Computed values

Compound  Symmetry  Case  Theory  Result  lab value
MoS2Se2Ta  No. 187  biaxial ε∥ = +1.5%, (0001) plane  PBE+D3(BJ)  strain along the (0001) plane normal -0.429 %  -
quartz-type beryllium fluoride  No. 152  -  PBEsol  low-frequency dielectric constant 3  -
Mo4Si8Ti3Zr  No. 5  uniaxially strained by -0.75% along [100]  r2SCAN  calculated VBM–CBM gap 0.0 eV  -
germanium dioxide (GeO2)  No. 56  -  r2SCAN  mean atomic volume 16 Å^3/atom  GeO2 (P42/mnm): volume 9.23 Å³/atom (diffraction)